DFT (r2SCAN) run on orthorhombic NaTaO3 [Pnma] (remark: doubtful: it includes the strain energy of another functional's geometry) finished: formation energy = -2.93 eV/atom; vs experiment: formation enthalpy -1378 kJ/mol (orthorhombic perovskite, powder, 298 K, oxide melt solution calorimetry with thermochemical cycle)